Simulation summary

Crystal	Space group	System	Method	Remark	Result	expt.
InGaAl₃P₅	Imm2	(1 0 0)-oriented surface, 7.8 Å thick film	hybrid DFT (HSE06)	-	calculated min. direct gap 2.411 eV	-
InGa₂AlSe₆	C2/c	(0 0 1)-oriented surface, 13.0 Å thick film	DFT (r2SCAN)	-	electron affinity 4.80 eV	-
Zr3MoRu2Si3	Amm2	-	DFT (r2SCAN)	-	unit-cell parameter a 3.501 Å; unit-cell parameter b 11.88 Å; c-axis lattice parameter 6.968 Å; density 7.517 g/cm^3; mean NN distance 2.581 Å; average distance from Ru to its 12 nearest neighbors 2.845 Å	-
YIrGe	Pnma	(0 1 0)-oriented surface, 4.3 Å thick film	DFT (r2SCAN)	-	mean NN distance 2.562 Å; film thickness measured between the outermost atomic centers 2.554 Å; minimum atomic pair distance r_min 2.462 Å	-
M-europium orthotantalate	-	-	DFT (PBEsol)	-	unit-cell parameter a 7.027 Å; unit-cell parameter b 11.00 Å; c-axis lattice parameter 5.080 Å	-
HfTi₃S₂Se₄Te₂	Cm	-	r2SCAN+D3(BJ)	-	ΔH_f -1.29 eV/atom	-
NbNi	P4/mmm	(1 1 0)-oriented surface, 3.8 Å thick film	PBEsol+DMFT	-	max. long-lived d moment (PM state) 0.212 μB; max. instantaneous d moment 1.807 μB; ratio of the quasiparticle effective mass to the band mass 1.274	-
TiVCrMn	P4mm	(110) surface, 8.2 Å film	vdW-DF2	doubtful: it includes the strain energy of another functional's geometry	surface energy σ 2.38 J/m^2	-
Na2TlInS4	P2/m	Cd substituting for Tl, 1 in 4	DFT (r2SCAN)	-	substitution energy E_sub -0.07 eV	-
TiPtAuCu	I4̄m2	-	MGGAC	-	mean magnitude of the group velocity on the Fermi surface 1.696 10⁵ m/s	-
scandium phosphate	Cmcm	-	SevenNet-l3i5 (machine-learned potential)	-	volume 12.2 Å3/atom	ScPO4 (I41/amd): volume 10.43 Å³/atom (diffraction)
CoNi₂Ga₆	P3̄m1	-	HSE12s	-	density of states within about 0.4 eV of the Fermi energy 0.360 states/eV per atom	-
Sr₂AgSn₅	I4mm	Ge_Sn center (8-fold site), site fraction 1/20	hybrid DFT (HSE06)	-	density of states within about 0.4 eV of the Fermi energy 0.345 states/eV per atom	-
Ni2Co4PdPt	Pm	-	TM	doubtful: it includes the strain energy of another functional's geometry	NiCo₂Pd–NiCo₂Pt mixing energy (P3m1 endmembers as reference) -1.611 meV/atom	-
ScTaAu₈	P4/m	-	HISS+SOC	-	volume 17.2 Å3/atom	-
HfTiNi2Ge4	P4mm	neutral Ti interstitial, 32-atom cell, from the pure elements	DFT (r2SCAN)	-	ΔE_f 1.33 eV	-
Mg5Sc3	I4/mmm	(100) surface, 12.6 Å film	WC	-	density of states within about 0.2 eV of the Fermi energy 1.154 states/eV per atom	-
Zr₂WSi₂	P4/mbm	(1 0 0)-oriented surface, 10.0 Å thick film	DFT (r2SCAN)	-	work function φ 3.91 eV	-
La₂Pt₂SbP	P3m1	neutral P_Pt center (next to 3 Sb), 24-atom supercell, referenced to the pure elements	DFT (PBEsol)	-	ΔE_f 1.50 eV	-
Ba₂SnSiGe₂	Pc	-	hybrid DFT (HSE06)	-	density of states within about 0.4 eV of the Fermi energy 0.105 states/eV per atom	-
BaPdAsO₅	C2/c	Te_As center, site fraction 1/4	hybrid DFT (HSE06)	doubtful	calculated largest energy gap near the Fermi level 1.050 eV; total spin moment per cell 0.000 μB; highest spin magnetic moment among all atomic sites 0.312 μB	-
Ge₂Sb₄STe₇	Cm	neutral Hᵢ center, 42 atoms per supercell	DFT (PBEsol)	-	calculated ε(lowest unoccupied) − ε(highest occupied) 0.000 eV	-
PtSeTe	P3m1	neutral V_Pt center (site 3 of 5), 45-atom supercell, referenced to the pure elements	optB88-vdW	doubtful: it includes the strain energy of another functional's geometry	ΔE_f 1.30 eV	-
Zn₂CdHg₂Se₂Te₃	P1	-	DFT (LDA)	-	volume 28.0 Å3/atom	-